We ran PBEsol on Cd<sub>2</sub>MgS<sub>5</sub>Zn<sub>2</sub> (space group Cm, no. 8) and found that its bulk elastic modulus is 66 GPa.
In the lab, CrKS2 (R-3m) shows an ordered moment of 3.04 μB (powder, for Cr, neutron diffraction). We ran HSE06 on CrKS<sub>2</sub> (space group R3m, no. 160) and found that its computed largest gap near E<sub>F</sub> is 2.470 eV, its computed energy of the lowest unoccupied state relative to the highest occupied state is 2.470 eV and its maximum site-projected spin moment is 3.037 μ_B.